Relaxed structures from a DFT study of Se on O's site in GeO2 (P3121)

They can include metastable forms and reference structures, such as a clean host or a free molecule. Learned potentials proposed many of the starting structures, and made any amorphous part.

A periodic cell (Ge24O47Se, charge +3, atomic moments summing to 0.7 μB), relaxed in r2SCAN with forces of up to 0.23 eV/Å left:
72
Lattice="-4.9875 -8.6387 0 -9.9751 0 0 0 0 -11.3487" pbc="T T T"
Ge -8.634 -6.315 -11.327
Ge -3.628 -6.129 -11.297
O -1.857 -0.495 -11.083
O -4.269 -4.566 -10.911
O -6.906 -0.203 -10.937
O -9.22 -4.751 -10.773
O -11.355 -3.046 -9.995
O -8.74 -7.386 -9.894
Ge -4.445 -3.125 -9.93
O -6.192 -2.737 -9.931
O -13.908 -7.199 -9.739
Ge -2.684 -0.103 -9.597
Ge -12.719 -8.622 -9.395
Ge -10.3 -4.351 -9.441
O -3.641 -1.551 -9.017
O -11.343 -5.662 -8.912
O -8.851 -1.249 -8.946
O -6.426 -8.398 -8.384
Ge -5.284 -7.045 -8.355
O -4.21 -3.862 -8.283
O -11.647 -8.294 -8.06
Se -6.746 -5.129 -7.961
O -9.295 -3.89 -8.048
Ge -11.088 -6.707 -7.508
Ge -8.722 -2.305 -7.521
Ge -3.579 -2.481 -7.366
O -9.399 -6.934 -7.068
O -4.285 -7.279 -6.96
O -1.909 -2.666 -6.957
O -7.038 -2.597 -7.05
O -7.016 -5.818 -6.385
O -4.517 -1.667 -6.154
O -11.912 -6.018 -6.113
O -9.472 -1.62 -6.097
Ge -8.674 -6.185 -5.653
Ge -13.577 -6.313 -5.623
Ge -6.201 -1.902 -5.645
Ge -1.133 -1.919 -5.532
O -4.373 -4.748 -5.322
O -9.356 -4.641 -5.193
O -1.907 -0.39 -5.173
O -6.785 -0.325 -5.155
O -6.35 -3.02 -4.296
O -13.792 -7.256 -4.159
O -8.702 -7.179 -4.221
O -11.338 -2.98 -4.148
Ge -5.28 -4.338 -3.834
Ge -12.781 -8.633 -3.734
Ge -7.768 -8.587 -3.707
Ge -10.323 -4.36 -3.727
O -6.287 -5.66 -3.265
O -8.862 -1.339 -3.334
O -11.346 -5.693 -3.215
O -3.909 -1.174 -3.093
O -4.23 -3.953 -2.472
O -6.661 -8.278 -2.378
O -9.233 -4.029 -2.375
O -11.789 -8.319 -2.304
Ge -8.633 -2.434 -1.981
Ge -3.613 -2.422 -1.897
Ge -11.15 -6.753 -1.819
Ge -6.101 -6.7 -1.849
O -6.927 -2.572 -1.512
O -1.968 -2.779 -1.415
O -9.477 -7.039 -1.339
O -4.45 -6.942 -1.254
O -9.376 -1.808 -0.494
O -6.938 -6.099 -0.402
O -11.905 -6.075 -0.344
O -4.475 -1.978 -0.294
Ge -11.059 -2.04 -0.084
Ge -6.32 -1.794 -0.087

A periodic cell (Ge24O47Se, charge +4), relaxed in HSE06 with forces of up to 0.14 eV/Å left:
72
Lattice="-4.9875 -8.6387 0 -9.9751 0 0 0 0 -11.3487" pbc="T T T"
Ge -3.773 -6.178 -11.3
O -1.984 -0.449 -10.967
O -6.867 -0.25 -10.969
O -9.205 -4.566 -10.779
O -4.357 -4.647 -10.823
O -11.39 -2.983 -10.02
Ge -4.523 -3.22 -9.85
O -6.2 -2.733 -9.9
O -13.908 -7.309 -9.773
Ge -10.329 -4.257 -9.469
Ge -7.656 -0.027 -9.436
Ge -2.498 -0.22 -9.336
O -8.068 -7.147 -9.222
O -11.281 -5.614 -8.964
O -8.687 -1.318 -8.966
O -3.637 -1.507 -8.887
Se -7.171 -5.887 -8.404
Ge -5.174 -7.276 -8.349
O -1.098 -0.132 -8.297
O -4.2 -3.862 -8.249
O -11.646 -8.203 -8.132
O -9.305 -3.882 -8.108
Ge -8.619 -2.374 -7.559
Ge -11.151 -6.635 -7.547
Ge -3.578 -2.526 -7.307
O -6.985 -2.669 -7.058
O -4.173 -7.163 -6.998
O -9.552 -6.985 -7.008
O -1.942 -2.763 -6.871
O -7.136 -6.146 -6.677
O -9.437 -1.711 -6.178
O -11.913 -5.966 -6.135
O -4.512 -1.748 -6.105
Ge -8.652 -6.347 -5.686
Ge -6.189 -1.99 -5.664
Ge -13.536 -6.284 -5.606
Ge -11.024 -2.011 -5.557
O -4.299 -4.747 -5.286
O -6.789 -0.436 -5.179
O -9.167 -4.801 -5.066
O -1.827 -0.538 -5.104
O -8.653 -7.334 -4.279
O -6.322 -3.063 -4.3
O -13.74 -7.321 -4.229
O -11.097 -3.028 -4.133
Ge -5.262 -4.362 -3.868
Ge -10.267 -4.484 -3.765
Ge -7.792 -0.07 -3.817
Ge -2.768 -0.079 -3.72
O -6.194 -5.764 -3.451
O -8.825 -1.417 -3.359
O -11.393 -5.667 -3.219
O -3.906 -1.25 -3.085
O -4.303 -3.986 -2.455
O -11.852 -8.34 -2.371
O -6.759 -8.272 -2.364
O -9.219 -4.086 -2.235
Ge -6.19 -6.686 -1.977
Ge -11.325 -6.778 -1.863
Ge -3.678 -2.479 -1.891
Ge -8.687 -2.342 -1.922
O -9.652 -6.806 -1.36
O -2.04 -2.732 -1.396
O -7.053 -2.603 -1.39
O -4.678 -6.98 -1.16
Ge -8.804 -5.39 -0.877
O -7.132 -5.758 -0.813
O -9.543 -1.717 -0.555
O -12.104 -6.119 -0.434
O -4.51 -2.06 -0.301
Ge -1.218 -1.954 -0.086
Ge -6.292 -1.836 -0.055

A periodic cell (Ge24O47Se, charge +3, net moment 1 μB), relaxed in HSE06 with forces of up to 0.15 eV/Å left:
72
Lattice="-4.9875 -8.6387 0 -9.9751 0 0 0 0 -11.3487" pbc="T T T"
Ge -8.583 -6.292 -11.241
O -4.253 -4.793 -11.12
O -9.109 -4.732 -10.755
O -1.728 -0.441 -10.826
O -6.664 -0.333 -10.832
Ge -5.866 -4.716 -10.539
O -6.428 -3.099 -10.435
O -13.681 -7.27 -9.989
O -11.213 -3.031 -9.974
O -8.461 -7.244 -9.804
Ge -7.736 -0.001 -9.492
Ge -10.209 -4.333 -9.44
Ge -2.676 -0.109 -9.42
O -11.203 -5.676 -8.991
O -8.778 -1.314 -9.042
O -3.826 -1.33 -8.963
O -4.326 -3.914 -8.245
O -11.816 -8.249 -8.061
Se -5.791 -4.783 -8.097
O -9.2 -3.914 -8.074
O -6.622 -8.537 -8.027
Ge -11.204 -6.702 -7.584
Ge -3.738 -2.351 -7.567
Ge -8.664 -2.32 -7.635
O -7.024 -2.497 -7.072
O -9.603 -6.989 -6.977
O -2.128 -2.699 -7.019
O -4.577 -7.239 -6.704
Ge -6.218 -7.731 -6.575
O -12.092 -5.93 -6.294
O -9.59 -1.654 -6.305
O -4.553 -1.696 -6.199
O -7.107 -6.312 -6.14
Ge -11.152 -2.08 -5.717
Ge -6.208 -1.836 -5.67
Ge -8.789 -6.282 -5.634
Ge -3.636 -6.272 -5.559
O -4.438 -4.751 -5.271
O -1.703 -0.338 -5.251
O -9.248 -4.681 -5.184
O -6.793 -0.297 -5.145
O -11.252 -2.981 -4.264
O -6.34 -2.957 -4.347
O -8.846 -7.331 -4.233
O -13.635 -7.152 -4.07
Ge -10.186 -4.28 -3.762
Ge -5.275 -4.217 -3.827
Ge -12.676 -8.559 -3.692
Ge -7.736 -8.534 -3.723
O -3.58 -1.341 -3.365
O -11.117 -5.658 -3.284
O -8.826 -1.171 -3.296
O -6.268 -5.511 -3.171
O -4.191 -3.864 -2.519
O -11.583 -8.238 -2.365
O -6.706 -8.116 -2.392
O -9.191 -3.853 -2.418
Ge -8.629 -2.276 -1.962
Ge -10.939 -6.694 -1.902
Ge -5.946 -6.635 -1.911
Ge -3.536 -2.365 -1.937
O -6.929 -2.398 -1.639
O -4.374 -7.047 -1.374
O -1.92 -2.619 -1.379
O -9.287 -6.937 -1.324
O -4.437 -1.632 -0.636
O -11.795 -6.021 -0.537
O -9.411 -1.705 -0.517
O -6.802 -5.906 -0.348
Ge -6.116 -1.789 -0.235
Ge -13.424 -6.325 -0.07
Ge -11.046 -1.972 0

A periodic cell (Ge24O47Se, charge +2), relaxed in HSE06 with forces of up to 0.13 eV/Å left:
72
Lattice="-4.9875 -8.6387 0 -9.9751 0 0 0 0 -11.3487" pbc="T T T"
Ge -8.792 -6.386 -11.254
Ge -13.338 -6.132 -11.298
Ge -11.055 -1.937 -11.329
O -3.775 -4.473 -10.901
O -6.669 -0.344 -10.905
O -1.814 -0.447 -10.781
O -9.187 -4.8 -10.742
O -6.168 -2.973 -10.154
O -8.912 -7.527 -9.952
O -11.181 -2.988 -9.955
O -13.426 -7.164 -9.901
Se -6.131 -6.3 -9.929
Ge -5.052 -4.213 -9.724
Ge -12.597 -8.63 -9.488
Ge -10.217 -4.314 -9.408
Ge -2.883 -0.197 -9.43
O -3.859 -1.551 -8.994
O -8.707 -1.255 -9.014
O -11.248 -5.615 -8.929
O -11.635 -8.284 -8.077
O -4.427 -4.047 -8.101
O -6.916 -8.537 -7.977
O -9.237 -3.868 -8.049
Ge -11.195 -6.69 -7.56
Ge -8.631 -2.3 -7.625
Ge -3.765 -2.528 -7.541
O -2.124 -2.747 -6.987
O -7.035 -2.572 -7.026
O -9.581 -6.862 -6.947
O -4.685 -7.204 -6.835
Ge -6.335 -7.648 -6.637
O -12.158 -6.014 -6.278
O -9.602 -1.596 -6.335
O -4.535 -1.731 -6.206
O -7.093 -6.207 -6.075
Ge -1.186 -2.018 -5.741
Ge -6.185 -1.891 -5.677
Ge -3.752 -6.298 -5.632
Ge -8.772 -6.176 -5.591
O -1.726 -0.277 -5.281
O -4.431 -4.765 -5.186
O -6.806 -0.341 -5.2
O -9.249 -4.589 -5.118
O -6.293 -2.916 -4.269
O -13.772 -7.268 -4.182
O -8.832 -7.278 -4.222
O -11.245 -2.868 -4.247
Ge -12.72 -8.598 -3.777
Ge -5.273 -4.217 -3.762
Ge -7.709 -8.486 -3.735
Ge -10.231 -4.195 -3.723
O -11.193 -5.584 -3.329
O -8.772 -1.25 -3.271
O -3.568 -1.279 -3.348
O -6.317 -5.44 -3.05
O -11.643 -8.214 -2.46
O -4.157 -3.84 -2.484
O -6.608 -8.107 -2.439
O -9.263 -3.832 -2.338
Ge -10.996 -6.682 -1.995
Ge -8.606 -2.287 -1.882
Ge -3.513 -2.328 -1.939
Ge -5.974 -6.609 -1.835
O -9.331 -6.911 -1.454
O -6.944 -2.539 -1.456
O -1.892 -2.571 -1.387
O -4.378 -6.782 -1.243
O -11.724 -6.036 -0.559
O -4.417 -1.593 -0.647
O -9.428 -1.619 -0.496
O -6.965 -6.143 -0.277
Ge -6.055 -1.85 -0.136

A periodic cell (Ge24O47Se, charge +1, net moment 1 μB), relaxed in HSE06:
72
Lattice="-4.9875 -8.6387 0 -9.9751 0 0 0 0 -11.3487" pbc="T T T"
O -4.179 -4.659 -10.921
O -6.766 -0.263 -10.91
O -9.27 -4.795 -10.817
O -1.709 -0.417 -10.849
O -8.743 -7.408 -9.963
O -11.267 -3.008 -10
O -6.078 -2.747 -10.004
O -13.739 -7.24 -9.942
Ge -5.054 -4.069 -9.565
Ge -12.704 -8.57 -9.479
Ge -10.261 -4.308 -9.465
Ge -2.725 -0.091 -9.483
O -3.72 -1.4 -8.954
O -8.72 -1.255 -8.97
O -11.265 -5.608 -8.919
Se -6.902 -5.373 -8.929
O -6.716 -8.406 -8.065
O -11.688 -8.216 -8.108
O -4.156 -3.921 -8.093
O -9.249 -3.841 -8.118
Ge -11.099 -6.68 -7.557
Ge -8.615 -2.306 -7.587
Ge -3.564 -2.378 -7.516
Ge -6.147 -6.952 -7.326
O -9.441 -6.862 -7.051
O -6.982 -2.64 -7.07
O -4.464 -7.016 -6.988
O -1.942 -2.636 -6.988
O -11.957 -6.053 -6.178
O -9.445 -1.661 -6.202
O -4.483 -1.72 -6.204
O -6.967 -6.246 -5.971
Ge -6.124 -1.978 -5.693
Ge -13.581 -6.296 -5.628
Ge -8.672 -6.317 -5.584
Ge -11.063 -1.941 -5.635
O -4.286 -4.775 -5.154
O -6.757 -0.441 -5.19
O -1.728 -0.392 -5.163
O -9.206 -4.741 -5.116
O -13.727 -7.353 -4.26
O -8.861 -7.419 -4.261
O -11.19 -2.99 -4.258
O -6.262 -3.035 -4.318
Ge -5.249 -4.332 -3.764
Ge -7.725 -0.047 -3.798
Ge -2.742 -0.014 -3.787
Ge -10.198 -4.316 -3.744
O -11.236 -5.629 -3.281
O -3.711 -1.377 -3.344
O -8.749 -1.348 -3.281
O -6.297 -5.596 -3.195
O -11.72 -8.264 -2.429
O -6.759 -8.225 -2.406
O -9.201 -3.938 -2.368
O -4.24 -3.917 -2.407
Ge -11.122 -6.716 -1.929
Ge -6.142 -6.697 -1.859
Ge -8.586 -2.385 -1.893
Ge -3.594 -2.378 -1.933
O -9.487 -6.98 -1.393
O -6.935 -2.564 -1.378
O -1.963 -2.624 -1.393
O -4.501 -6.926 -1.343
O -11.947 -6.038 -0.552
O -4.43 -1.594 -0.612
O -7.006 -6.101 -0.451
O -9.434 -1.738 -0.515
Ge -6.076 -1.763 -0.097
Ge -13.578 -6.25 -0.021
Ge -8.68 -6.34 -0.009
Ge -11.082 -1.96 -0.035

A periodic cell (Ge24O47Se), relaxed in HSE06:
72
Lattice="-4.9875 -8.6387 0 -9.9751 0 0 0 0 -11.3487" pbc="T T T"
Ge -8.651 -6.33 -11.326
O -4.186 -4.653 -10.894
O -6.761 -0.282 -10.909
O -9.269 -4.783 -10.803
O -1.693 -0.398 -10.831
O -8.83 -7.489 -10.027
O -13.736 -7.259 -9.957
O -11.281 -3.013 -10.019
O -6.057 -2.757 -9.984
Ge -12.697 -8.575 -9.483
Ge -10.269 -4.299 -9.458
Ge -5.132 -4.161 -9.515
Ge -2.714 -0.054 -9.46
O -3.703 -1.386 -8.965
O -8.713 -1.26 -8.972
O -11.258 -5.621 -8.931
Se -6.926 -5.39 -8.912
O -11.687 -8.214 -8.107
O -4.126 -3.932 -8.111
O -9.366 -3.797 -8.059
O -6.737 -8.41 -8.022
Ge -11.09 -6.678 -7.56
Ge -8.624 -2.303 -7.58
Ge -3.567 -2.386 -7.549
Ge -6.154 -6.887 -7.385
O -6.994 -2.593 -7.054
O -4.467 -7.023 -7
O -9.435 -6.863 -7.05
O -1.954 -2.654 -6.987
O -11.955 -6.06 -6.181
O -4.479 -1.718 -6.226
O -9.448 -1.647 -6.192
O -6.931 -6.366 -5.903
Ge -13.59 -6.301 -5.655
Ge -11.069 -1.952 -5.651
Ge -6.114 -1.958 -5.694
Ge -8.637 -6.341 -5.586
O -4.269 -4.769 -5.168
O -6.732 -0.42 -5.169
O -1.746 -0.425 -5.155
O -9.172 -4.763 -5.107
O -8.89 -7.441 -4.261
O -13.715 -7.336 -4.262
O -11.172 -3.007 -4.273
O -6.241 -3.022 -4.319
Ge -10.175 -4.324 -3.75
Ge -5.235 -4.332 -3.781
Ge -7.711 -0.021 -3.787
Ge -2.758 -0.028 -3.797
O -11.23 -5.615 -3.269
O -3.721 -1.392 -3.345
O -8.729 -1.327 -3.267
O -6.283 -5.597 -3.228
O -11.709 -8.241 -2.418
O -6.752 -8.235 -2.433
O -9.185 -3.92 -2.377
O -4.231 -3.926 -2.414
Ge -11.115 -6.693 -1.905
Ge -6.148 -6.7 -1.889
Ge -8.574 -2.372 -1.883
Ge -3.594 -2.386 -1.93
O -9.481 -6.924 -1.385
O -4.509 -6.92 -1.355
O -6.928 -2.561 -1.365
O -1.956 -2.601 -1.4
O -4.427 -1.59 -0.623
O -7.021 -6.077 -0.525
O -11.971 -6.025 -0.547
O -9.438 -1.729 -0.515
Ge -6.056 -1.788 -0.067
Ge -3.632 -6.235 -0.016
Ge -11.089 -1.941 -0.028

A periodic cell (Ge24O47Se, charge +4), relaxed in DD-RSH-CAM with forces of up to 0.10 eV/Å left:
72
Lattice="-4.9875 -8.6387 0 -9.9751 0 0 0 0 -11.3487" pbc="T T T"
Ge -3.805 -6.197 -11.29
O -2.007 -0.479 -10.963
O -6.856 -0.288 -10.945
O -4.321 -4.669 -10.788
O -9.251 -4.546 -10.82
O -11.35 -2.948 -10.041
Ge -4.544 -3.268 -9.85
O -6.178 -2.744 -9.904
O -13.895 -7.3 -9.766
Ge -10.297 -4.2 -9.488
Ge -12.611 -8.625 -9.442
Ge -2.474 -0.263 -9.339
O -8.043 -7.23 -9.141
O -11.232 -5.528 -8.952
O -3.594 -1.52 -8.883
O -8.628 -1.239 -8.907
Ge -5.147 -7.325 -8.369
Se -7.173 -5.973 -8.362
O -1.053 -0.16 -8.362
O -4.179 -3.836 -8.261
O -11.638 -8.087 -8.182
O -9.287 -3.79 -8.16
Ge -11.142 -6.556 -7.572
Ge -8.615 -2.329 -7.555
Ge -3.567 -2.509 -7.338
O -4.22 -7.139 -7.007
O -9.575 -6.888 -7.003
O -7.017 -2.636 -7.027
O -1.968 -2.735 -6.84
O -7.158 -6.233 -6.666
O -11.955 -5.957 -6.188
O -4.532 -1.79 -6.154
O -9.474 -1.719 -6.201
Ge -8.653 -6.374 -5.674
Ge -6.172 -2.022 -5.662
Ge -13.538 -6.311 -5.633
Ge -11.025 -2.023 -5.552
O -4.289 -4.809 -5.248
O -6.756 -0.499 -5.141
O -9.144 -4.866 -5.006
O -1.824 -0.596 -5.035
O -13.681 -7.363 -4.289
O -8.644 -7.397 -4.324
O -6.269 -3.11 -4.338
O -11.021 -3.043 -4.158
Ge -5.238 -4.389 -3.866
Ge -10.242 -4.489 -3.753
Ge -7.759 -0.084 -3.824
Ge -2.772 -0.094 -3.701
O -6.153 -5.764 -3.412
O -8.762 -1.418 -3.341
O -11.377 -5.625 -3.192
O -3.881 -1.247 -3.042
O -4.315 -3.955 -2.471
O -11.854 -8.292 -2.401
O -6.803 -8.227 -2.367
O -9.218 -4.064 -2.233
Ge -6.233 -6.672 -1.959
Ge -11.345 -6.753 -1.878
Ge -3.702 -2.482 -1.876
Ge -8.691 -2.335 -1.921
O -9.7 -6.732 -1.367
O -2.085 -2.716 -1.377
O -7.094 -2.581 -1.34
O -4.779 -6.961 -1.087
O -7.194 -5.74 -0.857
Ge -8.838 -5.346 -0.899
O -9.597 -1.726 -0.611
O -12.174 -6.178 -0.472
O -4.542 -2.118 -0.304
Ge -1.24 -1.947 -0.105
Ge -6.292 -1.852 -0.035

A periodic cell (Ge24O47Se, charge +3, net moment 1 μB), relaxed in DD-RSH-CAM with forces of up to 0.21 eV/Å left:
72
Lattice="-4.9875 -8.6387 0 -9.9751 0 0 0 0 -11.3487" pbc="T T T"
Ge -8.561 -6.31 -11.231
O -4.267 -4.865 -11.122
O -1.718 -0.5 -10.78
O -6.658 -0.395 -10.809
O -9.079 -4.786 -10.699
Ge -5.865 -4.734 -10.584
O -6.402 -3.136 -10.515
O -13.635 -7.31 -10.039
O -11.161 -3.066 -10.011
O -8.408 -7.283 -9.842
Ge -7.708 -0.008 -9.498
Ge -10.18 -4.334 -9.431
Ge -2.649 -0.122 -9.403
O -11.155 -5.652 -8.954
O -8.731 -1.294 -9.011
O -3.789 -1.311 -8.93
O -4.378 -3.849 -8.261
Se -5.78 -4.78 -8.153
O -11.806 -8.203 -8.101
O -9.209 -3.859 -8.089
O -6.635 -8.505 -8.02
Ge -11.214 -6.687 -7.582
Ge -8.679 -2.296 -7.625
Ge -3.764 -2.332 -7.562
O -2.189 -2.662 -6.979
O -7.082 -2.482 -7.019
O -9.651 -6.96 -6.936
Ge -6.238 -7.748 -6.559
O -4.62 -7.255 -6.626
O -12.153 -5.959 -6.336
O -9.656 -1.656 -6.349
O -4.616 -1.718 -6.229
O -7.145 -6.363 -6.142
Ge -1.205 -2.069 -5.72
Ge -6.232 -1.855 -5.655
Ge -8.797 -6.301 -5.624
Ge -3.65 -6.288 -5.55
O -4.441 -4.795 -5.231
O -9.245 -4.725 -5.155
O -1.711 -0.342 -5.245
O -6.793 -0.341 -5.106
O -6.303 -2.979 -4.361
O -8.817 -7.359 -4.255
O -11.207 -2.989 -4.301
O -13.563 -7.143 -4.074
Ge -10.166 -4.268 -3.769
Ge -5.26 -4.219 -3.821
Ge -12.645 -8.543 -3.681
Ge -7.723 -8.54 -3.731
O -3.522 -1.338 -3.349
O -8.801 -1.112 -3.264
O -11.061 -5.625 -3.244
O -6.227 -5.479 -3.122
O -9.189 -3.783 -2.462
O -4.193 -3.818 -2.542
O -11.557 -8.194 -2.388
O -6.726 -8.064 -2.423
Ge -8.643 -2.236 -1.974
Ge -10.924 -6.677 -1.9
Ge -5.959 -6.628 -1.906
Ge -3.537 -2.353 -1.945
O -6.968 -2.341 -1.639
O -4.41 -7.039 -1.365
O -9.302 -6.892 -1.294
O -1.957 -2.599 -1.347
O -4.472 -1.649 -0.683
O -11.824 -6.058 -0.568
O -9.449 -1.724 -0.548
O -6.799 -5.911 -0.347
Ge -6.121 -1.802 -0.258
Ge -13.427 -6.36 -0.094
Ge -11.05 -1.994 -0.001

A periodic cell (Ge24O47Se, charge +2), relaxed in DD-RSH-CAM with forces of up to 0.24 eV/Å left:
72
Lattice="-4.9875 -8.6387 0 -9.9751 0 0 0 0 -11.3487" pbc="T T T"
Ge -13.329 -6.148 -11.322
Ge -11.063 -1.957 -11.331
Ge -8.768 -6.419 -11.244
O -3.773 -4.522 -10.9
O -6.654 -0.371 -10.876
O -9.191 -4.872 -10.706
O -1.794 -0.502 -10.731
O -6.096 -2.968 -10.208
O -8.863 -7.574 -9.987
O -13.4 -7.186 -9.961
O -11.152 -3.038 -10.008
Se -6.169 -6.261 -9.928
Ge -5.026 -4.206 -9.756
Ge -12.582 -8.615 -9.497
Ge -10.206 -4.326 -9.416
Ge -2.856 -0.211 -9.416
O -3.824 -1.54 -8.973
O -8.666 -1.224 -8.998
O -11.215 -5.597 -8.891
O -4.429 -4.013 -8.151
O -11.65 -8.232 -8.105
O -9.252 -3.811 -8.092
O -6.941 -8.504 -7.972
Ge -11.216 -6.674 -7.551
Ge -3.789 -2.522 -7.552
Ge -8.659 -2.273 -7.637
O -2.184 -2.71 -6.952
O -7.108 -2.543 -6.988
O -9.645 -6.842 -6.889
O -4.729 -7.224 -6.763
Ge -6.356 -7.679 -6.615
O -9.672 -1.603 -6.392
O -12.223 -6.036 -6.315
O -4.601 -1.781 -6.244
O -7.138 -6.271 -6.073
Ge -1.213 -2.018 -5.745
Ge -6.213 -1.918 -5.671
Ge -3.771 -6.324 -5.617
Ge -8.785 -6.2 -5.573
O -1.731 -0.287 -5.277
O -6.801 -0.391 -5.161
O -4.462 -4.829 -5.148
O -9.236 -4.632 -5.09
O -6.274 -2.953 -4.297
O -11.189 -2.877 -4.282
O -13.706 -7.276 -4.184
O -8.801 -7.3 -4.227
Ge -12.682 -8.59 -3.762
Ge -5.27 -4.224 -3.755
Ge -7.686 -8.484 -3.735
Ge -10.198 -4.183 -3.729
O -11.13 -5.554 -3.298
O -3.497 -1.274 -3.343
O -8.729 -1.203 -3.225
O -6.281 -5.408 -2.986
O -11.606 -8.166 -2.49
O -6.611 -8.05 -2.468
O -4.153 -3.789 -2.528
O -9.254 -3.769 -2.372
Ge -10.97 -6.661 -1.998
Ge -3.51 -2.313 -1.956
Ge -8.611 -2.258 -1.876
Ge -5.987 -6.595 -1.808
O -9.34 -6.881 -1.428
O -6.975 -2.488 -1.432
O -1.927 -2.546 -1.363
O -4.416 -6.755 -1.212
O -4.442 -1.594 -0.706
O -11.745 -6.053 -0.599
O -9.465 -1.64 -0.517
O -6.965 -6.178 -0.26
Ge -6.045 -1.835 -0.152

A periodic cell (Ge24O47Se, charge +1, net moment 1 μB), relaxed in DD-RSH-CAM with forces of up to 0.23 eV/Å left:
72
Lattice="-4.9875 -8.6387 0 -9.9751 0 0 0 0 -11.3487" pbc="T T T"
O -4.177 -4.708 -10.893
O -6.761 -0.305 -10.883
O -9.27 -4.845 -10.784
O -1.712 -0.469 -10.819
O -8.699 -7.426 -9.99
O -13.698 -7.265 -9.973
O -11.23 -3.04 -10.035
O -6.024 -2.762 -10.043
Ge -5.022 -4.057 -9.581
Ge -12.682 -8.567 -9.48
Ge -10.239 -4.309 -9.466
Ge -2.709 -0.086 -9.482
O -11.227 -5.574 -8.882
Se -6.858 -5.354 -8.917
O -3.684 -1.37 -8.924
O -8.674 -1.226 -8.936
O -9.245 -3.792 -8.156
O -6.716 -8.357 -8.091
O -11.686 -8.161 -8.138
O -4.149 -3.871 -8.127
Ge -11.11 -6.658 -7.555
Ge -8.626 -2.291 -7.59
Ge -3.576 -2.357 -7.518
Ge -6.162 -6.956 -7.306
O -4.507 -7 -6.951
O -9.489 -6.845 -7.014
O -7.026 -2.619 -7.041
O -1.988 -2.604 -6.955
O -12.003 -6.076 -6.207
O -9.489 -1.68 -6.238
O -4.53 -1.748 -6.239
O -7.011 -6.285 -5.987
Ge -6.139 -1.997 -5.694
Ge -13.59 -6.316 -5.623
Ge -8.689 -6.343 -5.577
Ge -11.071 -1.953 -5.636
O -6.757 -0.491 -5.157
O -9.204 -4.795 -5.078
O -4.287 -4.828 -5.119
O -1.726 -0.433 -5.136
O -6.222 -3.064 -4.353
O -8.83 -7.451 -4.284
O -13.685 -7.381 -4.288
O -11.141 -3.012 -4.292
Ge -5.234 -4.334 -3.764
Ge -7.702 -0.047 -3.792
Ge -2.723 -0.016 -3.788
Ge -10.178 -4.317 -3.741
O -3.669 -1.355 -3.318
O -11.193 -5.606 -3.244
O -6.257 -5.572 -3.169
O -8.707 -1.321 -3.249
O -11.714 -8.217 -2.456
O -6.758 -8.175 -2.442
O -9.197 -3.889 -2.397
O -4.243 -3.87 -2.439
Ge -11.124 -6.702 -1.925
Ge -6.157 -6.679 -1.861
Ge -8.598 -2.366 -1.891
Ge -3.603 -2.362 -1.938
O -9.526 -6.958 -1.354
O -2.008 -2.601 -1.364
O -4.549 -6.903 -1.313
O -6.978 -2.533 -1.348
O -4.471 -1.61 -0.651
O -11.992 -6.066 -0.584
O -7.043 -6.119 -0.487
O -9.48 -1.758 -0.547
Ge -6.082 -1.77 -0.102
Ge -8.68 -6.355 -0.003
Ge -13.59 -6.271 -0.026
Ge -11.096 -1.979 -0.035

A periodic cell (Ge24O47Se), relaxed in DD-RSH-CAM with forces of up to 0.21 eV/Å left:
72
Lattice="-4.9875 -8.6387 0 -9.9751 0 0 0 0 -11.3487" pbc="T T T"
Ge -8.657 -6.344 -11.322
O -4.183 -4.701 -10.866
O -6.756 -0.324 -10.88
O -9.271 -4.833 -10.77
O -1.692 -0.451 -10.8
O -8.776 -7.506 -10.051
O -11.241 -3.045 -10.054
O -13.693 -7.283 -9.988
O -6.004 -2.773 -10.023
Ge -12.676 -8.574 -9.484
Ge -10.25 -4.301 -9.458
Ge -5.108 -4.153 -9.526
Ge -2.694 -0.056 -9.459
O -11.221 -5.592 -8.894
Se -6.887 -5.367 -8.902
O -3.666 -1.36 -8.933
O -8.669 -1.233 -8.94
O -11.685 -8.163 -8.139
O -4.119 -3.886 -8.146
O -9.361 -3.749 -8.098
O -6.737 -8.368 -8.048
Ge -11.102 -6.661 -7.557
Ge -3.578 -2.371 -7.551
Ge -8.634 -2.286 -7.582
Ge -6.17 -6.883 -7.375
O -4.513 -7.007 -6.966
O -9.483 -6.844 -7.013
O -7.038 -2.568 -7.022
O -1.998 -2.626 -6.956
O -4.523 -1.747 -6.261
O -12.002 -6.085 -6.212
O -9.492 -1.664 -6.227
O -6.976 -6.4 -5.927
Ge -13.602 -6.322 -5.653
Ge -11.078 -1.963 -5.652
Ge -6.124 -1.977 -5.694
Ge -8.653 -6.365 -5.581
O -9.171 -4.817 -5.07
O -4.269 -4.822 -5.132
O -6.728 -0.472 -5.135
O -1.743 -0.467 -5.125
O -6.198 -3.05 -4.354
O -8.858 -7.47 -4.284
O -13.673 -7.366 -4.293
O -11.125 -3.03 -4.309
Ge -5.217 -4.334 -3.781
Ge -7.687 -0.022 -3.784
Ge -2.738 -0.026 -3.797
Ge -10.156 -4.323 -3.749
O -3.68 -1.365 -3.317
O -11.188 -5.588 -3.233
O -6.241 -5.574 -3.197
O -8.686 -1.299 -3.235
O -6.751 -8.182 -2.466
O -11.704 -8.192 -2.448
O -9.182 -3.87 -2.409
O -4.23 -3.877 -2.447
Ge -11.121 -6.676 -1.904
Ge -6.16 -6.681 -1.887
Ge -8.585 -2.354 -1.882
Ge -3.604 -2.368 -1.934
O -2.001 -2.577 -1.37
O -9.523 -6.901 -1.346
O -4.554 -6.895 -1.322
O -6.971 -2.532 -1.334
O -4.47 -1.606 -0.661
O -12.015 -6.05 -0.58
O -7.064 -6.099 -0.554
O -9.482 -1.751 -0.549
Ge -6.064 -1.796 -0.071
Ge -3.642 -6.252 -0.016
Ge -11.1 -1.961 -0.029
